Calculations on trigonal FeCoGa (space group P$\bar{3}$m1, no. 164) with r2SCAN yield an atomic volume of 12.0 Å³ per atom.
Calculations on orthorhombic osmium disilicide (OsSi$_{2}$) (space group Cmce, no. 64) with r2SCAN yield an atomic volume of 14.1 Å³ per atom.
With vdW-DF-cx, we obtain for trigonal Al$_{2}$As$_{2}$Te$_{5}$ (space group P$\bar{3}$m1, no. 164) an atomic volume of 26.3 Å³ per atom.
With r2SCAN, we obtain for clinoenstatite (magnesium metasilicate) an atomic volume of 10.6 Å³ per atom. As measured, it has a volume of 10.46 Å³/atom (diffraction).
With r2SCAN, we obtain for hexagonal Al$_{4}$SiC$_{4}$ (space group P6$_{3}$mc, no. 186) an atomic volume of 11.2 Å³ per atom. In experiments on it, the volume is 11.20 Å³/atom (298 K, diffraction).
Calculations on orthorhombic LaRu$_{2}$Si (space group Cmcm, no. 63) with r2SCAN yield an atomic volume of 19.0 Å³ per atom.
Calculations on NiTiTeO6 (space group P4_2nm) with r²SCAN+U yield an atomic volume of 10.8 Å³ per atom.
Calculations on NiB2O4 (space group C2/c) with r2SCAN yield an atomic volume of 7.6 Å³ per atom.
Calculations on trigonal Sb$_{4}$As$_{2}$Se$_{3}$ (space group P$\bar{3}$m1, no. 164) with optB86b-vdW yield an atomic volume of 26.7 Å³ per atom.
With r2SCAN, we obtain for YMn6Ge6 (space group P6/mmm) an atomic volume of 14.6 Å³ per atom.
With r²SCAN+U, we obtain for Fe2Ge3O8 (space group C2/m) an atomic volume of 10.6 Å³ per atom.
With r²SCAN+rVV10, we obtain for CF-type monocalcium aluminate an atomic volume of 9.3 Å³ per atom. In the lab, CaAl2O4 (P21/c) shows a volume of 12.73 Å³/atom (diffraction).